Simulation summary

Q: What does GGA-PBEsol give for Hf3SiO8 (space group C2/m)?
A: The volumetric mass density is 8.477 g cm⁻³, the average distance from each atom to its closest neighbor is 1.918 Å, the a is 9.224 Å, the lattice constant b is 6.212 Å, the cell length c is 4.728 Å and the conventional unit cell angle β is 90.31 deg.

Q: What does GGA-PBEsol give for Ag1 Cu1 O1 (space group Cmme, orthorhombic)?
A: The a is 5.931 Å, the volumetric mass density is 7.086 g cm⁻³, the average distance from each atom to its closest neighbor is 1.907 Å, the minimum first-shell coordination distance d_min of O is 1.810 Å and the d_max from O to its first coordination shell is 1.810 Å.

Q: What does GGA-PBE give for Li9 Sn4 (space group P63/mmc, hexagonal)?
A: The formation enthalpy is -0.38 eV per atom.

Q: What does WC give for a two-dimensional structure of tungsten(IV) sulfide (WS2) (uniaxial ε = +3% along the shortest lattice translation)?
A: The ionization potential is 5.74 eV.

Q: What does HSE06@PBE give for magnesite (MgCO3) (space group R-3c) (+1% biaxial strain in the (0001) plane)?
A: The calculated band gap is 7.11 eV.

Task: estimate the GGA-PBE result for a sheet of MoSeTe (+1.5% uniaxial strain along a shortest lattice vector) (remark: doubtful).
Answer: EA 3.59 eV

Q: What does PET-OMAD-S (machine-learned potential) give for hafnium(IV) carbide (HfC) (space group Fm-3m, cubic) (at the lattice parameters of NbC)?
A: The compression modulus is 378 GPa.
Measurements on unstrained HfC (Fm-3m) find a bulk modulus of 242 GPa (room-temperature experiment of Brown et al. 1966).

Task: estimate the GGA-PBEsol result for B1 zirconium(IV) carbide.
Answer: second-order elastic constant C44 157.4 GPa, Poisson's ratio (Voigt–Reuss–Hill average) 0.206, polycrystalline longitudinal sound velocity 8.329 km/s, transverse wave speed c_T in a polycrystalline solid 5.067 km/s and Debye temperature from elastic constants 714.5 K
In the lab, it shows a C44 of 160 GPa (rock salt (B1)), a Poisson's ratio of 0.196 (cubic, polycrystal, 293 K), a longitudinal speed of sound of 8.24 km/s (298 K) and a Debye temperature of 690 K (NaCl type, from elastic constants).

Q: What does GW (G0W0@PBE) give for Al3 As2 Sb1 (space group P3m1, trigonal)?
A: The calculated minimum vertical band gap is 1.365 eV.

Task: estimate the PET-OMat-S (machine-learned potential) result for Cr1 N2 Zr1 (space group P-6m2, hexagonal).
Answer: compression modulus 185 GPa

Task: estimate the GGA-PBEsol result for cuprite red copper oxide.
Answer: cell volume per atom 12.8 Å^3/atom
Measurements on it find a volume of 12.97 Å³/atom (diffraction).

Task: estimate the PET-MAD-S 1.6 (machine-learned potential) result for C4 Hf1 Nb1 Ta2 (space group Cm, monoclinic).
Answer: lowest q = 0 optical phonon frequency ν_opt (minus sign if imaginary) 88.59 cm⁻¹

Task: estimate the DFT-LDA result for In1 Sn1 Te2 (space group P4/mmm, tetragonal) (-0.5% equibiaxial strain in (001)) (remark: without LO-TO splitting).
Answer: maximum zone-center phonon frequency (no LO-TO splitting) 104 cm⁻¹

Task: estimate the HSE06@PBE result for ordered GaP0.4As0.6 (space group Imm2, orthorhombic) (+2% uniaxial deformation along [010]).
Answer: calculated band gap 1.65 eV
Experiment gives unstrained GaP0.4As0.6 (alloy, F-43m) a band gap of 1.91 eV (300 K).

Task: estimate the GGA-PBEsol result for cubic perovskite potassium metatantalate.
Answer: arithmetic mean of the Voigt and Reuss shear moduli 128.9 GPa, VRH Young's modulus 319.1 GPa, highest Γ-point phonon frequency of the simulation cell 917.0 cm⁻¹, Poisson's ratio (Voigt–Reuss–Hill average) 0.238, polycrystalline longitudinal sound velocity 7.302 km/s and transverse wave speed c_T in a polycrystalline solid 4.280 km/s
Experiment gives KTaO3 (Pm-3m) a shear modulus of 124 GPa, a Young's modulus of 316 GPa and a Poisson's ratio of 0.27.

Q: What does PET-OMat-S (machine-learned potential) give for F6 Rb2 Te1 (space group Fm-3m, cubic)?
A: The lowest q = 0 optical phonon frequency ν_opt (minus sign if imaginary) is -55.11 cm⁻¹.